DFT results

SiO2 (space group P3121, no. 152) | HSE06@PBE | calculated direct gap E_g,dir 8.147 eV [experiment: SiO2 (P42/mnm): optical gap = 8.75 eV (single crystal, 290 K, optical absorption threshold)]
WMoSe2Te2 (space group P-6m2) | LAK | calculated direct gap E_g,dir 0.630 eV
In3Br2I (space group P-6m2, no. 187) | PBEsol | calculated direct gap E_g,dir 0.720 eV
Li2TaSbO6 (space group R-3, no. 148) | WC | calculated direct gap E_g,dir 3.262 eV
InCl3 (space group P21/c, no. 14) | rev-vdW-DF2 | calculated direct gap E_g,dir 2.833 eV
BaPb2Sn3O9 (space group P4/mmm, no. 123), +1% biaxial strain parallel to (001) | PBEsol | calculated direct gap E_g,dir 0.733 eV
Ga3AlAs4 (space group P3m1, no. 156), at 1 GPa | PBE | calculated direct gap E_g,dir 0.501 eV [experiment: Ga0.75Al0.25As (alloy, F-43m): band gap = 1.81 eV (film, 300 K, direct, reflectivity)]
sinoite (Si2N2O), at 8 GPa | HSEsol | calculated direct gap E_g,dir 7.136 eV
MgCdZn2O4 (space group Pm, no. 6), -1.6% biaxial strain parallel to (001) | HSE06@PBE | calculated direct gap E_g,dir 2.257 eV
Na3LiGe4 (space group Pnma) | HSE06 | calculated direct gap E_g,dir 1.529 eV
SiGe (space group R-3m, no. 166), [11-20] axis strained uniaxially by +1% | HSE03 | calculated direct gap E_g,dir 1.184 eV
LiBiO2 (space group P4mm), +4.5% biaxial strain in the (100) plane, other dimensions held | r2SCAN+D4 | calculated direct gap E_g,dir 1.927 eV